Simulation summary

GaInZn2O5 in P63/mmc by hybrid DFT (HSE06) => HSE06 conduction-band complexity factor 1, effective mass m* of electrons along the axis of smallest mass from the HSE06 hybrid functional 0.26 m_0, HSE06 conduction-band effective mass in the heavy-mass direction 0.26 m_0, minimum vertical separation between the two lowest conduction bands near the CBM (HSE06) 0.43 eV, assured Fermi surface complexity factor for electrons from HSE06 1, assured electron density-of-states effective mass (HSE06) 0.25 m_0
In2HgCu2S5 in Cm, gold atom occupying a mercury lattice site by the study of a defect (r2SCAN, along one configuration coordinate) => acceptor-related photoluminescence bandwidth (room temperature) 0.16 eV
Au4Pt5 in I4/mmm by r2SCAN+rVV10 => ΔHf 0.05 eV atom⁻¹
ZrMgN2 in I41/amd by r2SCANh => calculated minimum direct energy gap 1.62 eV, calculated E_gap with SO coupling 1.60 eV, D_calc 5.24 g/cm³
Hf2K2O5 in Pnna, (111)-oriented surface by DFT (r2SCAN) (remark: perhaps lowered by a distortion) => surface energy 0.90 J m⁻²
Be4CdTe5 in I-4 by hybrid DFT (HSE06) => calculated Eg 2.86 eV
Bi4Cd3Ba2 in Cmce by DFT (r2SCAN) => ΔHf -0.59 eV atom⁻¹
Ti3Ta2C4 in C2/m by DFT-PBEsol => magnetization M 0.00 μB per atom
Y3HfIr4 in P4/mmm by DFT (r2SCAN) => average volume per atom 19.3 Å3/atom
MgZn4O5 in I4/m, (310) surface by band alignment in G0W0 (on r2SCAN's bands) => quasiparticle ionisation energy (IE) from G_0W_0 6.40 eV, electron affinity χ of the lowest-energy surface from G_0W_0 2.85 eV [experiment: Zn0.8Mg0.2O (P63mc): electron affinity = 3.7 eV (film, UPS and UV-vis Tauc gap)]
ordered Hg0.25Zn0.75S in I-42m, (103)-oriented surface by r2SCAN+rVV10 => surface energy 0.77 J m⁻²
Cu2CaO4 in I41/a, helium interstitial by DFT (r2SCAN) => single-atom helium binding energy in the host -1.80 eV, relaxation volume of one He interstitial 7.2 Å³, net cell magnetic moment change ΔM for one added He atom 0.00 μB
Ag2BeSnSe4 in I-42m by r2SCAN+rVV10 => ΔHf -0.40 eV atom⁻¹
Ag2CdGeS4 in Pmn21 by DFT (r2SCAN) => orientationally averaged coefficient of linear thermal expansion αL at 300 K from fully quasiharmonic r²SCAN calculations 7.2 ppm/K, fraction of the positive contribution to thermal expansion canceled by modes with negative Grüneisen parameters at 300 K (r2SCAN) 30 %
Ni6Pr3Si2 in Im-3m by DFT (r2SCAN) => bulk modulus 111 GPa
Sr3V5O12 in Ia-3d by r2SCAN+U => shear modulus μ 58 GPa, Young's modulus 150 GPa
Mo3Rh4 in P21/m by DFT (r2SCAN) => weighted surface energy of the Wulff shape 2.72 J m⁻², flatness of the crystal's equilibrium form 1.04, Wulff shape elongation 1.01, Wadell sphericity of the Wulff polyhedron 0.95, E_f of a 5 nm nanoparticle 0.108 eV atom⁻¹
Mg2Ge2AsP3 in C2, face: (1 1 -1) by a search for surface states (r2SCAN) => calculated combined extension of occupied and unoccupied surface states into the gap 0.61 eV, calculated extent of occupied surface states into the band gap 0.00 eV, calculated extent of unoccupied surface states into the band gap 0.61 eV
AlAsS3 in C2/m by optB86b-vdW => magnetization M 0.00 μB per atom
Pb3GeSe4 in Pm-3m by hybrid DFT (HSE06) => calculated Eg 0.24 eV
Be2MgS3 in Cc, tellurium atom occupying a sulfur lattice site by the study of a defect (r2SCAN, against HSE06's band edges, with one trapped carrier's self-interaction removed) => defect formation energy for a midgap Fermi level, minimized over the allowed atomic chemical potentials 0.63 eV
ordered Hf0.5Zr1.5S3 in C2/m by r2SCAN+rVV10 => D_calc 5.34 g/cm³, energy above the lowest-energy combination of other phases 4 meV per atom, cohesive energy (E_coh) 6.17 eV atom⁻¹, electronic density of states at the Fermi level N(EF) 0.43 per eV per atom
VNbBa2O6 in I4/mmm, element: V by PBEsol+U+V (U and V by linear response) => fundamental gap from Hubbard-corrected PBEsol (PBEsol+U+V) 2.52 eV
Ba6Si2O in P21/c by DFT (r2SCAN) => average volume per atom 37.7 Å3/atom
ZnCaSi2P4 in I-4 by DFT (r2SCAN) => average volume per atom 21.1 Å3/atom
In5La3O12 in Ia-3d by DFT (r2SCAN) => optical dielectric constant calculated with r2SCAN 4.20
Au7Ca13 in R-3 by DFT (r2SCAN) => magnetization M 0.00 μB per atom
Pb3Sr9O2 in P-3m1 by the study of doping limits (r2SCAN, against HSE06's band edges) => n-type doping limit below the CBM -0.06 eV, p-type doping limit above the VBM -0.44 eV
PdFe3 in Fm-3m, chlorine interstitial by DFT (r2SCAN) => single-atom chlorine binding energy in the host -4.05 eV, relaxation volume of one Cl interstitial 25.2 Å³, net cell magnetic moment change ΔM for one added Cl atom -0.88 μB
Ga3Ru2Nd3 in Cmcm by DFT (r2SCAN) (remark: 4f moments left out) => magnetization M 0.00 μB per atom
Nb3Te4 in P63/m, (10-10)-oriented surface, slab: large by RPBE => ΔE_ads(CO) at the RPBE level -1.96 eV
Ga3Nb5 in I4/mcm by DFT (r2SCAN) => magnetization M 0.00 μB per atom